[DFT (r2SCAN)] Be12SiB6 in Cm: optical transmission window width above the lowest-energy plasmon = 0.00 eV, width of the energy window where the principal components of Re ε differ in sign = 0.00 eV, CIELAB chroma = 50, perceptual lightness L* = 55, a* (redness/greenness) = 48, b* value = 13
[r2SCAN+U] perovskite sodium manganese trifluoride: ΔE_f = -3.0 eV/atom
[DFT (r2SCAN)] molybdenum difluoride dioxide (MoO2F2) in R3c: ΔE_f = -2.4 eV/atom [lab value: MoO2F2 (phase not stated): formation enthalpy = -1200 kJ/mol (298 K)]
[DFT-PBEsol] (100) Pb2In5Ca surface in P4/mmm: surface energy per unit area = 0.6 J/m^2
[DFT (r2SCAN)] MgCd3Si4P8 in Cc, gap: HSE06, wavelength: 589, thickness: 500: calculated Kane energy at the minimum direct band gap = 0.04 eV
[DFT (r2SCAN)] Cu(CO)(BF4) in R3m: density = 2.18 g/cm³, E_hull (compound itself excluded from the hull) = 59 meV per atom, energy of cohesion = 5.06 eV/atom
[r2SCAN+rVV10] Au2BaSiTe4 in I222: calculated direct gap E_g^dir = 0.24 eV
[linear response in r2SCAN] Be2NiY2Si in Pmm2, spin-orbit: if heavy: electron-phonon coupling strength = 0.45
[r2SCAN+rVV10] CdMgSe4 in R-3: calculated band gap = 1.4 eV
[phonons at Γ and the response to a field (r2SCAN)] SnGeSe2 in R3m, temperature: 900, bands: hse06, carriers: holes, doping: 19: zero-frequency dielectric constant ε(0) given to AMSET = 58.8, effective PO phonon energy ħω_PO = 20 meV
[DFT (r2SCAN)] (102) Pd2MnSc surface in P4/mmm: surface energy per unit area = 1.3 J/m^2
[DFT (r2SCAN)] Ga3BeNi7Ti in P2/m: net magnetic moment μ = 0.0 μ_B/atom
[Boltzmann equation in PET-OMat, on a structure that the potential relaxed and DFT didn't] VZnMg3O5 in R3m, temperature: 300: average κ_L at room temperature (MLIP, BTE) = 7.13 W m-1 K-1, maximum directional lattice thermal conductivity κ_lat at room temperature (BTE with MLIP force constants) = 8.78 W m-1 K-1, lattice contribution to the thermal conductivity at room temperature, minimized over direction (Boltzmann equation, ML interatomic potential) = 3.82 W m-1 K-1, lattice thermal conductivity anisotropy ratio κ_max/κ_min at room temperature (BTE, machine-learned potential) = 2.30, mean lattice contribution to the thermal conductivity at room temperature with all elements monoisotopic (Boltzmann equation, machine-learnt potential) = 7.29 W m-1 K-1, MLIP-predicted mean relative line width of the phonon modes at room temperature from the Peierls-Boltzmann equation = 2.17 %
[DFT (r2SCAN)] Sr8Be2GeSi5B4O28 in P-4: high-frequency dielectric constant = 2.94, lowest zone-center optical phonon frequency = 86 1/cm, maximum phonon frequency ω_max at Γ (with NAC) = 1325 1/cm
[optB86b-vdW] Ta2BS2 in P6_3/mmc: ΔE_f = -0.7 eV/atom
[a model fitted to full electron-phonon transport (PBEsol, on bands fitted to HSE06's, with spin-orbit coupling)] BaSrAuSb in P4/nmm, carriers: holes: optimised power factor S²σ for hole doping (directional mean, model calibrated on full matrix elements) = 23 μW/(cm K²)
[hybrid DFT (HSE06)] GaInAu2Te4 in Pccm: calculated band gap = 1.2 eV
[DFT (r2SCAN)] Co12SrB6 in R-3m: net magnetic moment μ = 0.5 μ_B/atom
[Meep, on r2SCAN with the gap of HSE06] Sc3Hf4Ir4Pt3Sb7 in R3m: wire grid polarizer contrast ratio at 365 nm = 57.7 dB, wire-grid transmittance T at λ = 365 nm = 57 %
[r2SCAN+U] W2TiO6 in P4_2/mnm: B_0 = 255 GPa
[r2SCAN+rVV10] (211) SbBr4 surface in P-43m: surface energy per unit area = 0.1 J/m^2
[r2SCAN+rVV10] Tl3AsSe3 in R3m, (02-21) surface: surface energy per unit area = 0.3 J/m^2
[DFT (r2SCAN)] AlBP2 in I-42d: cell volume per atom = 16 Å3/atom
[DFT (r2SCAN)] NbZrSr2O6 in P2_1/c: spin polarization of the current (negative for minority spin) = 0.00 %, minimum plasma energy ħω_p over all directions = 1.97 eV, free-carrier plasma frequency along the direction where it is highest = 2.71 eV, ρ_0λ = 30.2 10⁻¹⁶ Ω m², ρλ along the best axis = 24.9 10⁻¹⁶ Ω m², worst-axis ρλ product = 43.3 10⁻¹⁶ Ω m²
[hybrid DFT (HSE06)] InS in Pnnm: calculated direct gap E_g^dir = 2.65 eV, density = 4.77 g/cm³, E_hull (compound itself excluded from the hull) = 18 meV per atom [lab value: smallest direct gap = 2.58 eV (orthorhombic, single crystal, 10 K, optical absorption), density = 5.18 g/cm³]
[linear response in r2SCAN] PdLiH3 in R-3c, spin-orbit: if heavy: electron-phonon coupling strength = 0.52
[r2SCAN+rVV10] SrThAsP in R3m, (10-14) surface: surface energy per unit area = 0.8 J/m^2
[r2SCAN+U+rVV10 with independent particles and r2SCAN+U+rVV10's gap, at long wavelengths] CuYO3 in Pnma: Δn(ω→0) in the IPA = 0.438, zero-frequency IPA refractive index n(0) = 3.09
[rev-vdW-DF2] bismuth(III) carbonate (Bi2(CO3)3) in Cm: cell volume per atom = 12 Å3/atom
[phonons at Γ and the response to a field (r2SCAN)] Al2AuCuTe4 in I-4, temperature: 600, bands: hse06, carriers: electrons, doping: 19: zero-frequency dielectric constant ε(0) given to AMSET = 11.5, effective PO phonon energy ħω_PO = 22 meV
[DFT (r2SCAN)] (112) Ni2PrB2C surface in I4/mmm, treated as non-magnetic: work function = 3.7 eV
[r2SCAN+U] MnCoBiO5 in Pbam: B_0 = 147 GPa